{"compound": "W2VReS8", "space_group": "Imm2", "system": "neutral Re-on-S antisite (site 4 of 4), 24-atom cell", "method": "r²SCAN+rVV10", "mean outward shift of the defect site's first shell of neighbours [Å]": -0.018, "largest shift of a host atom [Å]": 0.093}
{"compound": "CuC₄N₂H₄Cl₂", "system": "2D sheet", "method": "HSE06", "ionization energy [eV]": 6.90}
{"compound": "Hf₃Zr₃GaBi₂", "space_group": "#189", "method": "rev-vdW-DF2", "remark": "doubtful: it includes the strain energy of another functional's geometry", "energy of mixing from Hf6GaBi2 and Zr6GaBi2 in the P-62m structure [meV/atom]": -49.75}
{"compound": "PtPd₂Al", "space_group": "#140", "system": "(101) slab, slab thickness = 8.9 Å", "method": "LDA", "density of states within about 0.2 eV of the Fermi level [states/eV per atom]": 0.608}
{"compound": "V2Co3Pt", "space_group": "Cmmm", "method": "PBEsol", "remark": "doubtful: it relaxed to a cell whose proportions differ from the given one's by over 8%", "volume [Å³/atom]": 11.6}
{"compound": "Nb₅Al", "space_group": "#65", "system": "(010) slab, slab thickness = 20.4 Å", "method": "rev-vdW-DF2", "work function [eV]": 4.95}
{"compound": "chalcopyrite AgGaSe2", "space_group": "I-42d", "expt.": "band gap 1.7 eV (optical absorption edge)", "method": "r2SCAN", "computed band gap [eV]": 0.81}
{"compound": "Mn₄Co₄SiGe₃", "space_group": "#6", "method": "r2SCAN", "mean distance from Si to its 9 nearest neighbours [Å]": 2.433, "mean distance from Ge to its 9 nearest neighbours [Å]": 2.481}
{"compound": "GaSF", "space_group": "Pnnm", "system": "As substituting for S, 1 in 8", "method": "GW (G₀W₀@r²SCAN)", "computed widest gap near the Fermi level [eV]": 2.524, "computed gap between filled and empty levels [eV]": 2.524}
{"compound": "cinnabar mercury(II) telluride", "method": "HSE06", "lattice constant a [Å]": 4.724, "lattice constant c [Å]": 10.34}
{"compound": "CaOBr", "system": "2D sheet", "method": "HISS", "ionization energy [eV]": 8.77}
{"compound": "Co3Tl2O8", "space_group": "C2/m", "method": "r2SCAN", "bulk modulus [GPa]": 174}